Calculated properties

At the PBE level, CMo2N3Nb2 [P3m1] shows an enthalpy of formation of -0.63 eV/atom.

According to PBEsol, As4Fe4KSr [C2/m] (-0.5% strain applied along the [001] axis) has a theoretical E_gap of 0.00 eV.

Experimentally, Mg0.5Zn0.5O (alloy, P63mc) has a band gap of 4.5 eV (film). At the HSE06@PBE level, ordered Mg0.5Zn0.5O [P3m1] (+0.8% (0001) biaxial strain) shows a theoretical minimum direct band gap of 3.450 eV.

According to r2SCAN, ordered TiTe0.25S0.75 [P-6m2] ([1-100], [11-20] shear strain component = +4.5%) has a density of states within about 0.2 eV of the Fermi energy of 0.598 states/eV per atom, a strain energy Es of 6.069 meV atom⁻¹ and a shearing stress of 2.671 GPa.

According to PBEsol, MnCoSb4 [P2/m] (+1% uniaxial strain along [100]) has a density of states within about 0.2 eV of the Fermi energy of 0.496 states/eV per atom, a spin polarization around the Fermi energy of -35.25 %, a highest spin moment of any atom of 2.052 Bohr magnetons, a strain energy Es of 0.700 meV atom⁻¹ and a uniaxial stress (tension positive) of 1.140 GPa.

According to PBE, CdGeHfO6Zn [R3] has a volume of 11.4 Å³/atom.

According to PBE, NiAgIn [P3m1] has a density of states within about 0.2 eV of the Fermi energy of 0.484 states/eV per atom.

According to PBE+U, Cs2LiGdCl6 [Fm-3m] has a magnetic moment of 0.70 μB per atom.

When unstrained CaCrO4 (I41/amd) is measured, the volume is 13.89 Å³/atom (diffraction). According to PBE, chromatite (CaCrO4) (-1.5% (001) biaxial strain) has a volume of 13.9 Å³/atom.

At the SevenNet-l3i5 (machine-learned potential) level, C8Si7Zr [R3m] shows a lowest optical phonon frequency at Γ (imaginary shown as negative) of 42.90 cm^-1.

At the PBE level, C2Ge2Si3Zr [R3m] (at a pressure of 4 GPa) shows a density of states within about 0.2 eV of the Fermi energy of 0.357 states/eV per atom.

At the PBE+U level, FeIr2O12Sr7 [R32] shows a highest spin moment of any atom of 4.170 Bohr magnetons.

According to PBE, Ag6BSi2 [P-62m] has a volume of 16.0 Å³/atom.

At the PET-OMat-S (machine-learned potential) level, CuSn3 [Pm-3m] shows a relative energy vs. the P63/mmc polymorph of 40.23 meV atom⁻¹.

At the GLLB-SC level, Li2NbO6Ta [R3] (-3% strain along [0001], no Poisson relaxation) (remark: doubtful) shows an electron effective mass of 1.91 m0.

At the PBE level, Al2As5Ga5P2 [R3m] shows an electron effective mass of 0.06 m0.

According to r2SCAN, Be3MgO4 [I-42m] (-0.5% (100) biaxial strain) has a c-axis length of 7.760 Å, a theoretical density of 3.036 g/cm^3, a mean NN distance of 1.690 Å, a distance from oxygen to the closest atom in its first coordination shell of 1.651 Å, a maximum distance from O to its first-shell neighbors of 1.687 Å and an out-of-plane strain ε⊥ for the (100) orientation of 0.491 %.

At the PBE+D3(BJ) level, GeO8Si2Sn [Pm] shows a hole effective mass (harmonic mean over directions) of 1.531 m0.

At the r2SCAN+rVV10 level, BInN2 [P-6m2] (remark: doubtful: it includes the strain energy of another functional's geometry) shows an enthalpy of formation of 1.12 eV/atom.

According to HSE06@PBE, AlGaIn2O6 [R3] (+1% (0001) biaxial strain) has a theoretical minimum direct band gap of 3.880 eV.

At the PBE level, Hf2Si3Ti2V [Pm] (under biaxial strain of +1.5% in the (010) plane, other dimensions fixed) shows a mean NN distance of 2.569 Å, a distance from hafnium to the closest atom in its first coordination shell of 2.702 Å and a maximum distance from Hf to its first-shell neighbors of 2.944 Å.

Experimentally, Na (P63/mmc) has a volume of 37.81 Å³/atom (5 K, diffraction). At the PET-MAD-S 1.6 (machine-learned potential) level, hcp Na shows a volume of 37.8 Å³/atom.

As measured, unstrained O2Ti (P42/mnm) has a volume of 10.41 Å³/atom (diffraction). At the MACE-MPA-0 (machine-learned potential) level, columbite O2Ti (+1% strain applied along the [001] axis) shows a volume of 10.6 Å³/atom.

According to PBEsol, a 2D slab of GeSe (uniaxial strain of +4.8% parallel to the shortest primitive vector) has a lateral strain ε_lat (in-plane) of -2.827 %.

At the PBEsol level, Al4TbY [P6/mmm] (-1.2% (11-20) biaxial strain) shows a volume of 20.1 Å³/atom.

At the r2SCAN level, TaVS5 [Pm] (at 9 GPa) shows a density of states within about 0.2 eV of the Fermi energy of 0.464 states/eV per atom.

At the PBE level, B2CrTm2 [Pnma] shows an enthalpy of formation of 0.03 eV/atom.

At the PBE+D3(BJ) level, MoS8Ti2W [P3m1] (remark: doubtful) shows a c-axis length of 23.78 Å.

At the PBEsol+D3 level, O2SnZn [P4mm] (at a pressure of 6 GPa) shows a theoretical E_gap of 0.48 eV.

Experiment gives ZnSe (F-43m) a hole mass of 0.6 m_e (density-of-states). At the r2SCAN level, 6H-ZnSe [P63mc] shows a hole effective mass (harmonic mean over directions) of 0.307 m0.

At the PBEsol level, YSc2In3N6 [C2/m] (+0.5% biaxial strain in the (010) plane) shows a maximum distance from Y to its first-shell neighbors of 2.398 Å and an out-of-plane strain ε⊥ for the (010) orientation of -0.271 %.

According to PBE, Na2AuAgZn2 [P-6m2] has a volume of 19.9 Å³/atom.